Simulation summary

Ba1 F1 P1 Ru1 in P4/nmm, No. 129 (+2% uniaxial strain along [100]) was studied in PET-MAD-S 1.6 (machine-learned potential), where its atomic volume equals 19.7 Å^3/atom.

Within r2SCAN+D3(BJ), C$_{8}$H$_{5}$ClN$_{4}$ in P$\bar{1}$, No. 2 (at 3 GPa) is found to have an atomic volume of 9.3 Å^3/atom. When C8H5ClN4 (P-1) at ambient pressure is measured, the volume is 11.48 Å³/atom (187 K, diffraction).

Within SG4, As3 B1 In4 Sb2 in Cm, No. 8 (+1% biaxial strain in the (001) plane) is found to have an atomic volume of 27.1 Å^3/atom.

ZrNiSi3 in Cmmm (at 12 GPa) was studied in HSE06, where its atomic volume equals 13.9 Å^3/atom.